With PET-OMat-S (machine-learned potential), we obtain for AlB2N3 in Cmc2_1 a cell volume per atom of 7.3 Å³ per atom.
With DFT-r2SCAN, we obtain for CsSnIBr2 perovskite in P4/mmm (+2% [110] uniaxial strain) a cell volume per atom of 43.1 Å³ per atom.
With CHGNet 0.3.0+D3(BJ) (machine-learned potential), we obtain for ordered In0.5Ga0.5P in R3m (-2% (0001) biaxial strain) a cell volume per atom of 22.1 Å³ per atom.
With rVV10, we obtain for TiIrSe4 (titanium iridium selenide) in P2/m a cell volume per atom of 21.8 Å³ per atom.
Calculations on BaSrTi2O6 in Amm2 (+2.4% biaxial strain in the (001) plane) with rigid-ion Morse (force field) (remark: doubtful) yield a cell volume per atom of 12.9 Å³ per atom.
With GFN1-xTB (tight binding), we obtain for ordered Si0.5Sn0.5 in P3m1 a cell volume per atom of 27.0 Å³ per atom.
Calculations on ordered GaSe0.5S0.5 in P-6m2 (P-6m2 configuration, 0% heteroatomic pairs) with PET-OMat-S+D3(BJ) (machine-learned potential) yield a cell volume per atom of 22.9 Å³ per atom.
With PET-OMAD-S (machine-learned potential), we obtain for Hf4C3N in R-3m (-0.5% biaxial strain in the (0001) plane) a cell volume per atom of 12.0 Å³ per atom.
With rev-vdW-DF2, we obtain for 1T-SnSe2 in P-3m1 a cell volume per atom of 26.9 Å³ per atom. Experimentally, it has a volume of 25.73 Å³/atom (diffraction).
Calculations on WSe3 (tungsten selenide) in P-42_1m with PET-MAD-S 1.6 (machine-learned potential) (remark: doubtful) yield a cell volume per atom of 38.7 Å³ per atom.
Calculations on rock-salt ZnO (+1.6% (001) biaxial strain) with PET-OMat-S (machine-learned potential) yield a cell volume per atom of 10.3 Å³ per atom. As measured, unstrained ZnO (P63mc) has a volume of 11.90 Å³/atom (293 K, diffraction).
Calculations on the Ru-Ir compound Ru5Ir in R32 (-1% [11-20] uniaxial strain) with DFT-r2SCAN yield a cell volume per atom of 13.6 Å³ per atom.
Calculations on ordered AlP0.5As0.5 in R3m (-2.4% (11-20) biaxial strain) with PET-OMAD-S+D3(BJ) (machine-learned potential) yield a cell volume per atom of 20.4 Å³ per atom.
With DFT-PBEsol, we obtain for rock-salt ZrN in Fm-3m (-0.8% uniaxial strain along [110]) a cell volume per atom of 11.8 Å³ per atom. Experiment gives unstrained ZrN (Fm-3m) a volume of 11.99 Å³/atom (diffraction).
With EAM (force field), we obtain for the W-Fe compound WFe in Cmmm (+2% [001] uniaxial strain) a cell volume per atom of 14.0 Å³ per atom.
With PBEsol+D3, we obtain for Na2SiO3 in Cmc2_1 (-1.2% (010) biaxial strain) a cell volume per atom of 12.4 Å³ per atom. In the lab, unstrained Na2SiO3 (Cmc21) shows a volume of 12.58 Å³/atom (diffraction).
Calculations on TiO2-II in Pbcn with DFT (LDA) yield a cell volume per atom of 9.9 Å³ per atom. When TiO2 (P42/mnm) is measured, the volume is 10.39 Å³/atom (diffraction).
With SevenNet-0 (machine-learned potential), we obtain for CdTiSb2 (cadmium titanium antimonide) in R3m (remark: doubtful: it relaxed to a cell whose proportions differ from the given one's by over 8%) a cell volume per atom of 26.1 Å³ per atom.
Calculations on HfC (hafnium carbide) in P-6m2 with PET-MAD-S 1.6 (machine-learned potential) yield a cell volume per atom of 13.0 Å³ per atom.
With revTPSS, we obtain for cubic PbHfO3 in Pm-3m (relaxed from Pm-3m) a cell volume per atom of 14.0 Å³ per atom. As measured, PbHfO3 (Pbam) has a volume of 14.12 Å³/atom (diffraction).
Calculations on WMo3S6Se2 in Pmm2 with r2SCAN+D3(BJ) yield a cell volume per atom of 18.6 Å³ per atom.
With DFT (LDA), we obtain for PdFe in Pm-3m (remark: not the ground state) a cell volume per atom of 13.0 Å³ per atom.
With DFT-PBEsol, we obtain for Pb3ZrPtS7 (lead zirconium platinum sulfide) in I4mm a cell volume per atom of 23.3 Å³ per atom.
Calculations on SnMgSTe in R3m (-1% biaxial strain in the (0001) plane) with r2SCAN+rVV10 yield a cell volume per atom of 25.3 Å³ per atom.